{"formula": "NbS", "sg": "No. 187", "xc": "GAM", "calculated bandgap energy [eV]": 0.00}
{"formula": "RuIrGeSi", "sg": "No. 99", "xc": "DFT-LDA", "calculated bandgap energy [eV]": 0.00}
{"formula": "CoRu3Sn8", "sg": "No. 89", "xc": "r2SCAN meta-GGA", "calculated bandgap energy [eV]": 0.00}
{"formula": "luzonite-type In0.25Ga0.75P", "sg": "No. 215", "xc": "PBEsol0", "calculated bandgap energy [eV]": 2.71}
{"formula": "K2HfTeO6", "sg": "No. 225", "case": "uniaxial [001] strain of +2.4%", "xc": "HSE06 hybrid DFT", "calculated bandgap energy [eV]": 4.14}
{"formula": "Sc2Zr2CoNiZn2", "sg": "No. 107", "case": "at p = 8 GPa", "xc": "DFT (PBEsol)", "calculated bandgap energy [eV]": 0.00}
{"formula": "VW2N3", "sg": "No. 8", "case": "same cell size and shape as TaW2N3", "xc": "r2SCAN+D3(BJ)", "calculated bandgap energy [eV]": 0.00}
{"formula": "PbGe2Si2", "sg": "No. 44", "xc": "HSE06 hybrid DFT", "remark": "doubtful", "calculated bandgap energy [eV]": 0.23}
{"formula": "Bi4S4I3Cl", "sg": "No. 8", "case": "same cell size and shape as Bi4Se4I3Cl", "xc": "HSE06+D3(BJ)", "calculated bandgap energy [eV]": 2.14}
{"formula": "FrCs4HBr4", "sg": "No. 87", "xc": "mTASK", "calculated bandgap energy [eV]": 6.54}
{"formula": "Co3Rh", "sg": "No. 221", "xc": "LDA (VWN)", "calculated bandgap energy [eV]": 0.00}
{"formula": "ordered Mg0.5Zn0.5Se", "sg": "No. 26", "xc": "r2SCAN meta-GGA", "calculated bandgap energy [eV]": 2.51}
{"formula": "Pb7Sn3", "sg": "C2/m", "case": "on the lattice of In7Sn3", "xc": "HSE06 hybrid DFT", "calculated bandgap energy [eV]": 0.00}
{"formula": "ordered Zr2As0.75P0.25", "sg": "No. 107", "xc": "DFT (PBEsol)", "calculated bandgap energy [eV]": 0.00}
{"formula": "SnGe2N4", "sg": "No. 74", "case": "+1.5% biaxial strain parallel to (010)", "xc": "r2SCANh", "calculated bandgap energy [eV]": 1.80}
{"formula": "Ag2CdSiS4", "sg": "Pmn21", "xc": "HSE06 hybrid DFT", "calculated bandgap energy [eV]": 2.21, "experiment": "band gap 2.56 eV (powder, diffuse reflectance)"}